Simulation summary

When La2Os2I (P63/mmc) is calculated with r²SCAN, the ΔEf is -0.70 eV per atom.

We ran r2SCAN+D4 on tetragonal NbNI (P4/nmm) and found that its ΔEf is -0.81 eV per atom.

When CoSnO3 (R-3) is calculated with r²SCAN, the ΔEf is -1.51 eV per atom.

When orthorhombic Zr4Ba3O11 (Cmmm) is calculated with r²SCAN, the ΔEf is -3.58 eV per atom.

When monoclinic W9O25Cl4 (P2) is calculated with r²SCAN, the ΔEf is -2.14 eV per atom.

When orthorhombic RuFeLiO4 (Imma) is calculated with r²SCAN, the ΔEf is -1.58 eV per atom.

We ran GGA-PBE on Ag2Se (R32) and found that its ΔEf is 0.01 eV per atom. Experimentally, Ag2Se (α (naumannite), P212121) has a formation enthalpy of -42.73 kJ/mol (solid-state EMF cell).

When tetragonal FeAsO4 (I4_1md) is calculated with r2SCAN+U, the ΔEf is -1.48 eV per atom. In experiments on FeAsO4 (P21/c), the formation enthalpy is -899 kJ/mol (298.15 K, calorimetry).